compound & symmetry & system & theory & remark & result & observed \\
\hline
MgTlAlSeTe3 & P1 & - & r2SCAN & - & electron band mass 0.37 m₀ & - \\
hexagonal In$_{2}$Ni$_{2}$Te & #187 & - & r2SCAN & - & computed bandgap energy 0.00 eV & - \\
tetragonal CaAuAgGe$_{2}$ & #119 & with the lattice vectors of CaAuCuGe$_{2}$ & r2SCAN & - & DOS within ~0.2 eV of E$_{F}$ 0.252 states/eV per atom & - \\
tetragonal LaIn$_{2}$O$_{4}$I & #123 & - & HSE06 & - & enthalpy of formation -1.82 eV per atom & - \\
rhombohedral CdGaSbTe & #160 & (0001) plane strained biaxially by +1.5% & r2SCAN & doubtful: the gap is so narrow that the bands may be crossed or inverted & computed direct gap E$_{g}$,dir 0.112 eV & - \\
tetragonal BaYIn$_{2}$ & #123 & - & PBEsol & - & C$_{13}$ 31.64 GPa; C$_{33}$ 68.98 GPa; C$_{44}$ 32.84 GPa; Hill-averaged Poisson ratio 0.297 & - \\
YScAl4 & F-43m & - & HISS & - & computed bandgap energy 0.00 eV & - \\
HfMo5Ge2 & P-4m2 & - & MACE-MPA-0 (machine-learned potential) & without LO-TO splitting & highest phonon wavenumber at q = 0 (without LO–TO splitting) 272 cm^-1 & - \\
half-Heusler MgAuSn & - & - & PBEsol & - & volume 22.1 Å³ per atom & volume 21.95 Å³/atom (diffraction) \\
rhombohedral Cd$_{4}$MgS$_{4}$Se & #160 & (11$\bar{2}$0) plane strained biaxially by +0.8% & r2SCAN & - & volume 25.7 Å³ per atom & - \\
tetragonal CdHfZn & #107 & - & r2SCAN & - & volume 18.6 Å³ per atom & - \\
monoclinic Pb$_{2}$HgO$_{2}$I$_{2}$ & #12 & - & evGW0@r²SCAN & - & computed bandgap energy 2.94 eV & - \\
orthorhombic TaMoCN & #31 & with the lattice vectors of TaNbCN & PBEsol+DMFT & - & computed bandgap energy 0.00 eV & - \\
orthorhombic HfZrTi$_{2}$N$_{4}$ & #65 & - & r2SCAN & - & lattice parameter a 6.258 Å; lattice parameter b 8.826 Å; lattice parameter c 3.128 Å; volumetric mass density 8.101 g/cm^3; mean NN distance 2.198 Å & - \\
orthorhombic Be$_{2}$PN$_{3}$ & #36 & +1.5% uniaxial deformation along [001] & r2SCAN & - & lattice parameter a 8.415 Å; lattice parameter b 4.865 Å; lattice parameter c 4.633 Å; volumetric mass density 3.188 g/cm^3; mean NN distance 1.661 Å; shortest center-to-vertex distance in the N coordination polyhedron 1.609 Å & Be2PN3 (Cmc21): a = 8.461, b = 4.878, c = 4.569 Å (powder X-ray diffraction, on the paper's own axes) \\
rhombohedral Al$_{4}$P$_{3}$N & #160 & - & PBEsol & - & hole conductivity effective mass (directional harmonic mean) 0.352 m₀; G$_{VRH}$ 44.14 GPa; modulus of elasticity (Hill average) 115.1 GPa; C$_{11}$ 152.3 GPa; C$_{12}$ 69.01 GPa & - \\
monoclinic Nb$_{4}$InGa & #12 & - & PBEsol & - & enthalpy of formation -0.09 eV per atom & - \\
rhombohedral Hg$_{3}$Mg$_{4}$Se$_{7}$ & #146 & - & PBEsol & - & θ$_{D}$^el 181.3 K & - \\
tetragonal Li$_{2}$AgBiS$_{4}$ & #121 & - & r²SCAN+D4 & - & enthalpy of formation -0.66 eV per atom & - \\
rhombohedral GeSi$_{9}$ & #160 & - & HSEsol & - & electron band mass 0.25 m₀ & - \\
rhombohedral Pb$_{2}$Cd$_{2}$SSe$_{3}$ & #160 & - & SevenNet-l3i5 (machine-learned potential) & - & lowest zone-centre optic mode frequency (negative when imaginary) 23.32 cm^-1 & - \\
tetragonal PdNi$_{2}$Al & #123 & - & MACE-MPA-0 (machine-learned potential) & - & lowest zone-centre optic mode frequency (negative when imaginary) 137.0 cm^-1 & - \\
trigonal SnCdZnO$_{3}$ & #164 & - & SevenNet-l3i5 (machine-learned potential) & - & volume 13.3 Å³ per atom & - \\
hexagonal ZrCu$_{2}$Al & #194 & - & PBEsol & - & enthalpy of formation -0.38 eV per atom & - \\
cubic PtAlSi & #216 & - & vdW-DF-cx & - & volume 16.5 Å³ per atom & - \\
CdSb2 & I4122 & -1.5% biaxial strain in the (110) plane & MACE-MPA-0 (machine-learned potential) & - & lowest zone-centre optic mode frequency (negative when imaginary) 26.03 cm^-1 & - \\
orthorhombic Ta$_{2}$AsP & #26 & - & PET-OMAD-S (machine-learned potential) & without LO-TO splitting & highest phonon wavenumber at q = 0 (without LO–TO splitting) 368 cm^-1 & - \\
orthorhombic Cu$_{5}$Ga & #65 & - & r2SCAN & - & DOS within ~0.2 eV of E$_{F}$ 0.298 states/eV per atom & - \\
monoclinic KC$_{2}$N$_{2}$Br & #12 & - & PBEsol & - & volume 24.4 Å³ per atom & - \\
rhombohedral PbSnTe$_{2}$ & #160 & +1.2% uniaxial deformation along [1$\bar{1}$00] & HSE06 & - & lattice parameter a 4.481 Å; lattice parameter c 24.43 Å; volumetric mass density 6.870 g/cm^3; mean NN distance 3.061 Å; shortest center-to-vertex distance in the Te coordination polyhedron 3.028 Å; longest Te bond length in the first coordination shell 3.393 Å & - \\
cubic TiCoPtCu & #216 & - & PBEsol+DMFT & - & largest screened d-shell local moment in the paramagnetic phase 0.268 μB; highest instantaneous on-site magnetic moment of the d electrons 1.578 μB; m*/m$_{band}$ 1.407 & - \\
cubic Ni$_{3}$Ag & #221 & - & r²SCAN+SOC & - & DOS within ~0.2 eV of E$_{F}$ 1.001 states/eV per atom; largest single-site spin moment (m$_{max}$) 0.601 μB; largest orbital moment magnitude on any atom 0.054 μB & - \\